Compound & Symmetry & Case & Method & Remark & Result & experimental value \\
\hline
CaLaZn & I4mm & +1.6% uniaxial strain along [100], other dimensions held & r2SCAN & - & avg. NN distance r$_{NN}$ 3.187 Å; shortest Zn nearest-neighbour distance 3.186 Å; distance from Zn to its farthest first-shell neighbor 3.188 Å & - \\
orthorhombic YZnGa & Imm2 & [001] axis strained uniaxially by -2% & PBEsol & - & cell parameter a 4.372 Å; lattice parameter b 7.131 Å; cell length c 7.349 Å; theoretical density 6.494 g/cm^3; avg. NN distance r$_{NN}$ 2.661 Å; shortest Y nearest-neighbour distance 2.992 Å & - \\
monoclinic LiH$_{3}$NI & P2$_{1}$ & - & HSE06+D3 & - & cell parameter a 4.496 Å; lattice parameter b 5.999 Å; cell length c 7.442 Å; theoretical density 2.616 g/cm^3; avg. NN distance r$_{NN}$ 1.475 Å; conventional-cell β 107.4 ° & - \\
tetragonal ordered NbVSi$_{2}$As$_{1.5}$P$_{0.5}$ & I4mm & - & MS1 & - & N(E) within ~0.4 eV of E$_{F}$ 0.224 states/eV per atom & - \\
rhombohedral CuInHf$_{2}$O$_{6}$ & R3 & - & MACE-MPA-0 (machine-learned potential) & without LO-TO splitting & ω$_{max}$(Γ) 615 cm⁻¹ & - \\
rhombohedral PbSnZn$_{2}$Se$_{4}$ & R3m & - & r2SCAN & - & N(E) within ~0.2 eV of E$_{F}$ 0.059 states/eV per atom & - \\
rhombohedral CoGaB$_{2}$O$_{6}$ & R$\bar{3}$ & spin-polarized, FM & SOGGA11 & doubtful: it includes the strain energy of another functional's geometry & formation energy from the elements -1.5 eV atom⁻¹ & - \\
HfZrTi2As2 & Cmcm & - & MACE-MPA-0 (machine-learned potential) & - & polycrystalline shear wave velocity 3.102 km/s; Debye temperature from elastic constants 398.1 K & - \\
ordered PbS$_{0.5}$Se$_{0.5}$ & - & 2D sheet, biaxial in-plane strain ε = -0.8% & HSEsol & doubtful & ionization potential 4.6 eV & - \\
monoclinic ordered BiSe$_{1.75}$S$_{0.25}$ & Cm & [010] axis strained uniaxially by -1.6% & rev-vdW-DF2 & - & calculated band gap 0.6 eV & - \\
triclinic C$_{10}$H$_{12}$P$_{2}$O$_{4}$ & P$\bar{1}$ & - & SOGGA11 & - & average electron effective mass 2.34 m_e & - \\
trigonal Cd$_{5}$MgS$_{3}$Se$_{3}$ & P3m1 & - & PBEsol & - & average electron effective mass 0.11 m_e & - \\
Ti2LuYO6 & P-3m1 & lattice parameters set to YLuAl2O6 values & PBEsol+DMFT & - & max. long-lived d moment (PM state) 0.431 μB; highest instantaneous on-site magnetic moment of the d electrons 1.356 μB; quasiparticle mass enhancement 1.675 & - \\
monoclinic C$_{8}$H$_{10}$N$_{2}$O$_{3}$ & Cc & at 8 GPa & r2SCAN+D3(BJ) & - & lowest Γ-point phonon frequency excluding acoustic modes (imaginary reported as negative) 89.50 cm⁻¹ & - \\
fluorite-type PtSn$_{2}$ & - & (111) biaxial strain, ε$_{∥}$ = +1.5%, ε$_{⊥}$ = 0 & r2SCAN & - & N(E) within ~0.2 eV of E$_{F}$ 0.329 states/eV per atom; average band velocity magnitude at E$_{F}$ 9.265 10⁵ m/s; strain energy 6.944 meV atom⁻¹; average in-plane stress (tensile positive) 3.240 GPa & - \\
hexagonal MgMoN$_{2}$ & P6$_{3}$mc & - & r2SCAN & - & average electron effective mass 0.57 m_e & - \\
ScRhGe & P-62m & +1.6% uniaxial strain along [11-20] & HISS & - & N(E) within ~0.2 eV of E$_{F}$ 0.219 states/eV per atom; strain energy 3.040 meV atom⁻¹; σ (uniaxial, tension positive) 3.683 GPa & - \\
germanium-IV & - & - & PET-MAD-S 1.6 (machine-learned potential) & - & lowest Γ-point phonon frequency excluding acoustic modes (imaginary reported as negative) 79.77 cm⁻¹ & - \\
rhombohedral CdInSbS & R3m & - & r2SCAN & - & formation energy from the elements -0.5 eV atom⁻¹ & - \\
cubic Cs$_{2}$RbLaF$_{6}$ & Fm$\bar{3}$m & - & PET-MAD-S 1.6 (machine-learned potential) & - & lowest Γ-point phonon frequency excluding acoustic modes (imaginary reported as negative) -88.65 cm⁻¹ & - \\
cubic Ca$_{2}$AlTaO$_{6}$ & Fm$\bar{3}$m & - & mBJ & - & average electron effective mass 0.92 m_e & - \\
Si2CSn & Ama2 & - & PBEsol & - & formation energy from the elements 0.4 eV atom⁻¹ & - \\
orthorhombic ordered Ga$_{0.5}$Al$_{0.5}$N & Pca2$_{1}$ & - & LDA & - & harmonic mean of the directional hole effective masses 0.626 m_e & - \\
tetragonal CrCoPd$_{6}$ & P4/mmm & - & PET-OMat-S (machine-learned potential) & not the ground state; without LO-TO splitting & ω$_{max}$(Γ) 215 cm⁻¹ & - \\
tetragonal Sr$_{2}$Pd$_{4}$As$_{3}$Pb & P$\bar{4}$m2 & (110) plane strained biaxially by -2.25% & rSCAN & - & N(E) within ~0.2 eV of E$_{F}$ 0.514 states/eV per atom & - \\
monoclinic B$_{2}$SbAs & Cm & [100] axis strained uniaxially by +1% & HSE06 & - & calculated smallest valence-to-conduction band gap at the same k-point 1.255 eV; harmonic mean of the directional hole effective masses 0.281 m_e; strain energy 1.268 meV atom⁻¹; σ (uniaxial, tension positive) 2.596 GPa & - \\
cubic Ba$_{2}$MnMoO$_{6}$ & Fm$\bar{3}$m & at 10 GPa & r2SCAN & doubtful & N(E) within ~0.2 eV of E$_{F}$ 0.340 states/eV per atom; DOS spin polarization near E$_{F}$ -38.94 %; maximum atom-resolved spin moment 2.756 μB & Ba2MnMoO6 (cubic rock-salt-ordered double perovskite, Fm-3m) at ambient pressure: ordered moment 4.04 μB (powder, for Mn, neutron diffraction) \\
Pb2HgO2Cl2 & C2/m & +2.4% biaxial strain in the (010) plane, other dimensions held & DSH & - & photon energy at which the absorption coefficient reaches 10 μm⁻¹ 4.624 eV; 589 nm reflectivity 13.23 %; optical constant n at 589 nm 2.144; optical constant k at λ = 589 nm 0.000; optical constant n at 193 nm 2.483; optical constant k at λ = 193 nm 1.383 & - \\
monoclinic Pd$_{3}$CoPtNi$_{5}$ & Pm & (001) biaxial strain, ε$_{∥}$ = +3%, ε$_{⊥}$ = 0 & PBEsol & - & N(E) within ~0.2 eV of E$_{F}$ 1.506 states/eV per atom; DOS spin polarization near E$_{F}$ -70.86 %; maximum atom-resolved spin moment 1.935 μB; strain energy 31.22 meV atom⁻¹; average in-plane stress (tensile positive) 12.64 GPa & - \\
rhombohedral CdFeC$_{2}$O$_{6}$ & R$\bar{3}$ & without spin polarization & r2SCAN & - & cell parameter a 4.710 Å; cell length c 15.30 Å; theoretical density 4.886 g/cm^3; avg. NN distance r$_{NN}$ 1.460 Å & - \\
Fe4IrCoSi2 & P-4m2 & - & PBEsol & doubtful & MAE (positive for easy axis) -0.035 meV atom⁻¹; magnetocrystalline anisotropy energy per unit volume (positive values favor an easy axis) -0.499 MJ/m³ & - \\
cubic TiCu$_{4}$Cd & F$\bar{4}$3m & - & MACE-MPA-0 (machine-learned potential) & - & volume per atom 14 Å^3/atom & - \\